With GLLB-SC, we obtain for CdBe7S5Se3 [P3m1] (+1.5% biaxial strain in the (0001) plane) a computed lowest direct bandgap of 3.638 eV. With DD-PBE0, we obtain for GaAl₄P₅ [I4̄] (under biaxial strain of +1% in the (110) plane) a computed lowest direct bandgap of 2.684 eV. Calculations on Al₅P₂As₂Sb [R3m] with GW (G0W0 from HSE06) yield a computed lowest direct bandgap of 1.895 eV. Calculations on 4H-Ge [P63/mmc] with QSGW (remark: doubtful) yield a computed lowest direct bandgap of 0.860 eV. Calculations on BaSr₃O₄ [Cmmm] with rev-vdW-DF2 yield a computed lowest direct bandgap of 2.713 eV. Calculations on F [P6₃/m] (P = 1 GPa) with rSCAN yield a computed lowest direct bandgap of 3.958 eV. Calculations on Cd₃STe₂ [Imm2] (under biaxial strain of -2% in the (001) plane) with DD-RSH-CAM yield a computed lowest direct bandgap of 1.591 eV. Calculations on ZrSn3S8 [R-3m] with DD-r²SCANH yield a computed lowest direct bandgap of 1.895 eV. With DSH, we obtain for Sc₇AlN₈ [Cmmm] a computed lowest direct bandgap of 1.388 eV. Calculations on CsRb2P [Fm-3m] with HSE12s yield a computed lowest direct bandgap of 1.683 eV, a hole effective mass (harmonic mean over directions) of 0.939 m_0, a Voigt–Reuss–Hill shear modulus of 6.71 GPa, a Hill-averaged Young's modulus of 17.60 GPa, a C11 of 20.58 GPa and a C12 of 13.15 GPa. With r²SCAN-L, we obtain for SrMgO₂ [P4/nmm] a computed lowest direct bandgap of 3.650 eV. With HSE06, we obtain for Sr₃V₂O₈ [R3̄m] (under biaxial strain of -1.5% in the (101̄0) plane) a computed lowest direct bandgap of 5.495 eV. Experiment gives unstrained Sr3V2O8 (R-3m) a band gap of 3.75 eV (powder, UV-vis diffuse reflectance).